First-principles data

Compound & Symmetry & System & experiment & Theory & Bulk modulus [GPa] \\
\hline
AlCuRh$_2$ & P4/mmm, tetragonal & - & - & LDA & 234 \\
Sn$_2$CuAu & P$\bar{3}$m1, trigonal & - & - & r2SCAN & 90 \\
RbKTe & F-43m & - & - & PET-OMAD-S (machine-learned potential) & 12 \\
OsRuSi$_2$ & P4/mmm, tetragonal & - & - & PET-OMAD-S (machine-learned potential) & 266 \\
B2 AuY & Pm$\bar{3}$m, cubic & - & - & PBEsol & 97 \\
rock-salt CaTe & - & - & bulk modulus 42 GPa (NaCl type, mean cation polyhedral modulus, equals crystal's by symmetry) & PBEsol & 41 \\
AlMoWTi & F$\bar{4}$3m, cubic & - & - & EAM (force field) & 161 \\
B1 ScSe & - & - & - & PBEsol & 92 \\
Au2S & Pn-3m & - & bulk modulus 16.4 GPa (cubic cuprite-type, powder, 300 K, diamond-anvil cell synchrotron XRD) & PBEsol & 82 \\
ZrV2C3 & I4/mmm & - & - & PBEsol & 270 \\
Al$_3$TiRu$_4$ & Im$\bar{3}$m, cubic & - & - & PBEsol & 224 \\
PtIrW$_2$ & Pmm2, orthorhombic & - & - & r2SCAN & 341 \\
CuLi & P4/mmm, tetragonal & - & - & PET-OMAD-S (machine-learned potential) & 57 \\
Ru$_2$Mg & Fd$\bar{3}$m, cubic & - & - & MACE-MPA-0 (machine-learned potential) & 166 \\
CdPbSe$_2$ & R$\bar{3}$m, rhombohedral & - & - & PET-OMat-S (machine-learned potential) & 53 \\
LiBC & P6$_3$/mmc, hexagonal & - & - & PBEsol & 156 \\
BiPdMg & F$\bar{4}$3m, cubic & - & - & PBEsol & 80 \\
ZB GaAs & - & - & bulk modulus 75 GPa (cubic) & PBEsol & 69 \\
ordered Cd$_{0.5}$Zn$_{0.5}$S & P$\bar{4}$m2, tetragonal & - & - & PBEsol & 69 \\
theta-CuAl$_2$ & I4/mcm, tetragonal & at a pressure of 1.5 GPa & CuAl2 (I4/mcm) at ambient pressure: bulk modulus 117 GPa (powder, equation of state fit) & PET-OMAD-S (machine-learned potential) & 109 \\
ScPd3 & Pm-3m & on the lattice of YPd3 & - & PET-OMAD-S (machine-learned potential) & 107 \\
fcc K & - & - & K (Im-3m): bulk modulus 3.3 GPa (300 K) & PBEsol & 4 \\
alpha-quartz BeF$_2$ & - & - & BeF2 (amorphous): bulk modulus 19 GPa (adiabatic) & PBEsol & 18 \\
rock-salt CaS & Fm$\bar{3}$m, cubic & - & bulk modulus 64 GPa & PBEsol & 62 \\
Mo & Im-3m & - & bulk modulus 262 GPa (bcc, single crystal, 300 K, adiabatic) & PBEsol & 282 \\
half-Heusler PtMgSb & F$\bar{4}$3m, cubic & - & - & PBEsol & 102 \\
ordered Sc$_{0.5}$Ga$_{0.5}$N & R$\bar{3}$m, rhombohedral & - & - & PET-OMAD-S (machine-learned potential) & 219 \\
Cr3Si-type Mo$_3$Si & - & - & - & PBEsol & 269 \\
SrSi2 & P6/mmm & - & SrSi2 (SrSi2 type, P4332): bulk modulus 50.3 GPa & r2SCAN+D3(BJ)-ATM & 61 \\
Al$_2$RhTi & P4/mmm, tetragonal & - & - & r2SCAN & 158 \\
RuCuAgTi & P4mm, tetragonal & - & - & MACE-MPA-0 (machine-learned potential) & 103 \\
SnGaSrH & P3m1, trigonal & - & - & PET-OMAD-S (machine-learned potential) & 42 \\